Task: estimate the r²SCAN+rVV10 result for Rh2GeS5 (P-6m2).
Answer: volume 17 Å³/atom

Task: estimate the r²SCAN+U result for Mn<sub>5</sub>SiO<sub>12</sub> (Cmmm).
Answer: volume 9 Å³/atom

Task: estimate the r2SCAN result for the (102) surface of MgTiTa2N4 (Pmma).
Answer: surface energy 2.5 J/m2

Task: estimate the r²SCAN+rVV10 result for Y<sub>2</sub>SnSe<sub>4</sub> (C2/m).
Answer: volume 29 Å³/atom

Q: What does r²SCAN+rVV10 give for SrGa<sub>2</sub>BiAs (P2/m)?
A: The volume is 28 Å³/atom.

Q: What does r2SCAN give for Fe<sub>6</sub>PdCuAl<sub>8</sub> (R3m)?
A: The density is 5.68 g/cm³, the energy above competing phases is 41 meV/atom, the cohesive energy is 4.34 eV/atom and the states at Fermi level is 0.55 per eV per atom.

Task: estimate the r²SCAN+rVV10 result for NiPtS<sub>2</sub> (C2/m).
Answer: largest atomic moment 1.24 μB, magnetisation 0.00 T and lead of parallel spins over the best other order -94 meV per magnetic atom

Task: estimate the r2SCAN result for CaPb(CO<sub>3</sub>)<sub>2</sub> (P-1).
Answer: theoretical least direct gap 4.89 eV

Task: estimate the r2SCAN result for SrIr<sub>2</sub>As<sub>2</sub> (I4/mmm).
Answer: net magnetic moment 0.0 μB/atom

Q: What does r2SCAN give for SrCaZr<sub>2</sub>N<sub>2</sub>S<sub>2</sub>F<sub>2</sub> (Pmm2)?
A: The bulk modulus is 94 GPa.

Q: What does r²SCAN+DMFT at 600 K with a fixed double counting, paramagnetic give for Ti4N (Cmmm)?
A: The paramagnet's gap by DMFT is 0.0 eV, the mass enhancement by DMFT is 1.17, the electronic heat capacity coefficient γ by DMFT, per formula unit is 6.5 mJ/(mol K²), the largest instantaneous local moment along one axis by DMFT is 1.59 μB and the paramagnet's largest lasting local moment along one axis by DMFT is 0.11 μB.

Task: estimate the r2SCAN result for LaRh<sub>2</sub> (I4<sub>1</sub>/amd).
Answer: volume 22 Å³/atom
When LaRh2 (Fd-3m) is measured, the volume is 18.63 Å³/atom (diffraction).